rMS-RPBEl run on CaIrAl4Si2 in P4/mmm, Mg substituting for Ca, 1 in 4 finished: mean density of states in a window of roughly ±0.4 eV centred on EF = 0.208 states/eV per atom
OFR2 run on W2Mo8Cr in C2/m finished: mean density of states in a window of roughly ±0.4 eV centred on EF = 0.645 states/eV per atom
DFT-PBEsol run on W3Mo8 in C2/m, Re(Mo) (site 4 of 4), 1 in 24 finished: mean density of states in a window of roughly ±0.4 eV centred on EF = 0.622 states/eV per atom
DFT (LDA) run on FeAl in Pm-3m, Ir(Fe), 1 in 16 finished: mean density of states in a window of roughly ±0.4 eV centred on EF = 1.216 states/eV per atom, spin polarization P close to the Fermi level = -51.29 %, total spin moment per cell = 9.74 Bohr magnetons, maximum site-projected spin moment = 0.723 Bohr magnetons
DFT-PBEsol run on D03 Mn3Si (remark: doubtful) finished: mean density of states in a window of roughly ±0.4 eV centred on EF = 0.961 states/eV per atom, spin polarization P close to the Fermi level = 64.82 %, maximum site-projected spin moment = 2.210 Bohr magnetons [measured: ordered moment = 1.72 μB (single crystal, for Mn, single-crystal neutron diffraction)]
DFT-r2SCAN run on CrB2 in P63/mmc, V(Cr)^0, 48-atom cell finished: mean density of states in a window of roughly ±0.4 eV centred on EF = 0.333 states/eV per atom
r²SCAN+rVV10 run on MgSc5CuNi5 in Cm finished: mean density of states in a window of roughly ±0.4 eV centred on EF = 0.622 states/eV per atom
DFT-HSE06 run on Nb8As3P5 in Pmm2, Ta substituting for Nb (site 8 of 8), 12.5% Ta finished: mean density of states in a window of roughly ±0.4 eV centred on EF = 0.162 states/eV per atom
DFT-PBEsol run on LaCo4Ga in P-6m2, Zn substituting for Ga, 1 in 6 finished: mean density of states in a window of roughly ±0.4 eV centred on EF = 1.193 states/eV per atom, spin polarization P close to the Fermi level = -55.87 %, total spin moment per cell = 24.6 Bohr magnetons, maximum site-projected spin moment = 1.394 Bohr magnetons
DFT-r2SCAN run on Nb5W2Mo5 in C2/m, neutral Mo vacancy (next to 2 Mo and 6 Nb), 36-atom cell finished: mean density of states in a window of roughly ±0.4 eV centred on EF = 0.659 states/eV per atom
DFT-PBEsol run on Zr5Ti3O4 in Cm finished: mean density of states in a window of roughly ±0.4 eV centred on EF = 0.469 states/eV per atom, Ti2O–Zr2O mixing energy (P-3m1 endmembers as reference) = 54.81 meV atom⁻¹
GAM run on TaRuNi4 in F-43m finished: mean density of states in a window of roughly ±0.4 eV centred on EF = 1.292 states/eV per atom, spin polarization P close to the Fermi level = -26.94 %, maximum site-projected spin moment = 0.546 Bohr magnetons
TASK run on Ba2CaMg3 in P4/mmm finished: mean density of states in a window of roughly ±0.4 eV centred on EF = 0.807 states/eV per atom
optB88-vdW run on HfMoN2 in P-6m2, W(Hf), 12.5% W finished: mean density of states in a window of roughly ±0.4 eV centred on EF = 0.436 states/eV per atom
SCAN+rVV10 run on Y2Rh3Si in R-3m finished: mean density of states in a window of roughly ±0.4 eV centred on EF = 0.490 states/eV per atom
DFT-PBEsol run on MgLaNi2Si2 in C2/m, Fe(Ni), 1 in 8 finished: mean density of states in a window of roughly ±0.4 eV centred on EF = 0.607 states/eV per atom, spin polarization P close to the Fermi level = 0.97 %, total spin moment per cell = 0.662 Bohr magnetons, maximum site-projected spin moment = 0.618 Bohr magnetons
DFT-r2SCAN run on Fe7Co5Ni2 in P4/mmm, Al(Co) (site 2 of 3), 10% Al finished: mean density of states in a window of roughly ±0.4 eV centred on EF = 0.689 states/eV per atom, spin polarization P close to the Fermi level = -60.45 %, total spin moment per cell = 61.16 Bohr magnetons, maximum site-projected spin moment = 3.185 Bohr magnetons
TM run on Ge2SbSe3 in P-1, As substituting for Ge (3-fold site), 1 in 12 finished: mean density of states in a window of roughly ±0.4 eV centred on EF = 0.208 states/eV per atom
DFT (LDA) run on SnSi5 in P3m1 finished: mean density of states in a window of roughly ±0.4 eV centred on EF = 0.107 states/eV per atom
DFT-r2SCAN run on Hf4Co7Ge6 in Im-3m, Ta(Hf), 1 in 8 finished: mean density of states in a window of roughly ±0.4 eV centred on EF = 0.545 states/eV per atom
r²SCAN+SOC run on Ta2AlC MAX phase in P63/mmc, In(Ta), 1 in 16 finished: mean density of states in a window of roughly ±0.4 eV centred on EF = 0.282 states/eV per atom
vdW-DF2 run on Ti2ZnAl3 in P63/mmc finished: mean density of states in a window of roughly ±0.4 eV centred on EF = 0.700 states/eV per atom
DFT-r2SCAN run on Sr3Mg3Sn2O in P1 finished: mean density of states in a window of roughly ±0.4 eV centred on EF = 0.234 states/eV per atom, G_Hill = 21.62 GPa, polycrystalline Young's modulus (Hill) = 52.98 GPa, maximum zone-centre phonon frequency ω_max of the modelled cell = 449.4 1/cm, Sr6Sn2O–Mg6Sn2O mixing energy (P-3m1 endmembers as reference) = -25.06 meV atom⁻¹, isotropic Poisson ratio (VRH) = 0.225
SCAN+rVV10 run on Ag7Al3 in P1, V(Ag)^0 (site 5 of 7), 30-atom cell finished: mean density of states in a window of roughly ±0.4 eV centred on EF = 0.273 states/eV per atom